crystal, symmetry, system, method, remark, theoretical energy gap [eV], lab value
Ga6PAs5, R3, -, BLYP, -, 0.51, -
Pt3Pd9Hf2Sc2, I4/mmm, -, r2SCAN, -, 0.00, -
Al, R-3m, at 5 GPa, HSE06, -, 0.00, "Al (Fm-3m) at ambient pressure: band gap = 0 eV (a metal, no gap)"
Ga5Cd3Mg, Fmm2, -, HSEsol, -, 0.00, -
AlGa6N3P4, R3m, -, HSE06, -, 0.00, -
CaGa4O7, C2/c, +1.5% shear strain between [100] and [010], HSE06, doubtful: the cell may not be fully relaxed, 4.44, -
TiB2, P6/mmm, lattice parameters set to InB2 values, r2SCAN, -, 0.00, "unstrained TiB2 (phase not stated): band gap = 0 eV (a metal, no gap)"
NiO, R-3m, +0.75% uniaxial strain along [1-100], PBEsol+U, -, 3.48, "unstrained NiO (R-3m): band gap = 3.5 eV (4 K, optical reflectivity)"